Computed values

According to SCAN, Mg2Zn4Se4STe in P1, triclinic (remark: doubtful: it includes the strain energy of another functional's geometry) has a heat of formation of -1.0 eV per atom.

According to DFT-PBEsol, HfAu5Al in P4/mmm, tetragonal has a lowest q = 0 optical phonon frequency ν_opt (minus sign if imaginary) of 46.75 cm^-1, a phonon resistivity ρ_ph perpendicular to c at T = 300 K of 26.55 uOhm cm, a phonon-limited electrical resistivity ρ_c at 300 K of 25.02 uOhm cm, an e-ph coupling constant of 0.578 and an electron mean free path (EMFP) at 300 K of 4.798 nm.

At the PET-MAD-S 1.6 (machine-learned potential) level, TeSO6 in R-3, rhombohedral shows a V/N of 9 A^3/atom.

At the DFT-HSE06 level, B2 NiAl (+1% uniaxial deformation along [110]) shows a lowest q = 0 optical phonon frequency ν_opt (minus sign if imaginary) of 283.8 cm^-1.

According to BEEF-vdW, MgGa2GeN4 in I-42m, tetragonal (-0.5% uniaxial deformation along [001]) has an E_strained − E_unstrained of 0.127 meV atom⁻¹ and a stress along the uniaxial loading direction (positive for tension) of -0.624 GPa.

At the PET-OMAD-S (machine-learned potential) level, LaYZn2In2 in P-3m1, trigonal shows a bulk elastic modulus of 62 GPa.

At the Stillinger-Weber (force field) level, Hg2Zn4Se3Te3 in P3m1 shows a lowest q = 0 optical phonon frequency ν_opt (minus sign if imaginary) of 24.47 cm^-1.

According to DFT-HSE06, InGeAlTe3 in P3m1, trigonal has a calculated electronic band gap of 0.0 eV.

According to GFN1-xTB (tight binding), B3N2P in I-4m2, tetragonal (P = 9 GPa) (remark: without LO-TO splitting) has an ω_max(Γ) of 1019 cm^-1.

According to DFT-HSE06, LaAu3B in Pm-3m, cubic has a ν (Hill average) of 0.431, a longitudinal sound velocity v_l (polycrystalline) of 3.317 km s⁻¹, a S-wave velocity of the polycrystalline material of 1.156 km s⁻¹ and a θ_D from the mean sound velocity of 146.4 K.

At the PET-OMat-S+D3(BJ) (machine-learned potential) level, BeCdSn2As4 in I-4 shows a second-order elastic constant C44 of 37.20 GPa, a ν (Hill average) of 0.297, a longitudinal sound velocity v_l (polycrystalline) of 4.194 km s⁻¹, a S-wave velocity of the polycrystalline material of 2.255 km s⁻¹ and a θ_D from the mean sound velocity of 256.7 K.

According to DFT-HSE06, ScInSe2 in P63/mmc, hexagonal (+2% biaxial strain in (0001), no Poisson relaxation) has a calculated E_g^dir of 1.720 eV, an E_strained − E_unstrained of 6.303 meV atom⁻¹ and an avg. in-plane stress (+ = tension) of 1.905 GPa.

At the DFT-r2SCAN level, WGe in P213, cubic (-3% uniaxial deformation along [111]) shows a V/N of 15 A^3/atom.

At the DFT-r2SCAN level, NbGaF6 in P312 (remark: doubtful: it relaxed to a cell whose proportions differ from the given one's by over 8%) shows a lowest q = 0 optical phonon frequency ν_opt (minus sign if imaginary) of -55.12 cm^-1, a mean clamped-ion dielectric constant of 2.538, a long-wavelength refractive index n_∞ averaged over polarisation directions of 1.593 and a n_e − n_o of 0.068.

At the N12-SX level, ZnMgPtSb in F-43m, cubic shows a calculated electronic band gap of 0.0 eV.

At the BEEF-vdW level, Mo2TiTe6 in C2/m, monoclinic shows a V/N of 28 A^3/atom.

According to CAM-B3LYP, SnTiO3 in P21/m (on the lattice of PbTiO3) has a calculated E_g^dir of 6.240 eV.

According to DFT-r2SCAN, Ga2Al2N3Sb in Cm, monoclinic has a V/N of 15 A^3/atom.

According to HSE06+BSE, AlSiO3 in P-31m, trigonal has a ground-state direct-exciton binding energy of 1.004 eV, a photon energy of the first optically allowed exciton resonance of 4.582 eV and a BSE refractive index at 589 nm of 1.877.

Experiment gives Mn2B (I4/mcm) at ambient pressure a volume of 9.29 Å³/atom (diffraction). At the DFT-r2SCAN level, Mn2B in I4/mcm (at 8 GPa) shows a V/N of 8 A^3/atom.

According to optB86b-vdW, ZrMoN2 in Amm2, orthorhombic (remark: doubtful: it includes the strain energy of another functional's geometry) has a heat of formation of -1.2 eV per atom.

At the DFT-r2SCAN level, YAl2Ge2 in P-3m1, trigonal shows a lowest q = 0 optical phonon frequency ν_opt (minus sign if imaginary) of 112.5 cm^-1.

According to DFT-HSE06, SrTiF5 in C2/c, monoclinic (P = 6 GPa) has a calculated electronic band gap of 3.3 eV.

According to SCAN, PbB2Se2S2 in C2, monoclinic (remark: doubtful: it includes the strain energy of another functional's geometry) has a heat of formation of -0.4 eV per atom.

According to DFT-PBEsol, GeSi4C5 in I-4m2 has a heat of formation of -0.1 eV per atom.

According to DFT-HSE06, La4NiIn3 in Pmm2, orthorhombic (remark: without LO-TO splitting) has an ω_max(Γ) of 155 cm^-1.

According to MACE-MPA-0 (machine-learned potential), Be3Mg5S6Se2 in P3m1, trigonal (remark: without LO-TO splitting) has an ω_max(Γ) of 596 cm^-1.

In the lab, unstrained TaNO (P21/c) shows a volume of 10.66 Å³/atom (diffraction). According to optB88-vdW, TaNO in I41md (-4.5% biaxial strain in the (001) plane) has a V/N of 13 A^3/atom.

According to DFT-PBEsol, CsRbHgTe in F-43m, cubic has a conduction-band effective mass of 0.31 m0.

At the DFT-r2SCAN level, CsNa2LaBr6 in R3, rhombohedral shows a ρ of 3.656 g/cm3, a mean distance to the closest neighbouring atom of 3.007 Å, a unit-cell parameter a of 7.727 Å, a length of lattice vector c of 21.00 Å and an average of the 3 shortest interatomic distances from the Br site of 2.983 Å.

According to SevenNet-l3i5 (machine-learned potential), KClF2 in R-3m, rhombohedral has a second-order elastic constant C44 of 2.11 GPa and a ν (Hill average) of 0.374.

According to DFT-r2SCAN, α-Ta2C in P-3m1 (+1.6% biaxial strain in the (11-20) plane, other dimensions held) has a mean distance to the closest neighbouring atom of 2.201 Å, a shortest center-to-vertex distance in the C coordination polyhedron of 2.201 Å and a maximum first-shell bond length around carbon of 2.219 Å.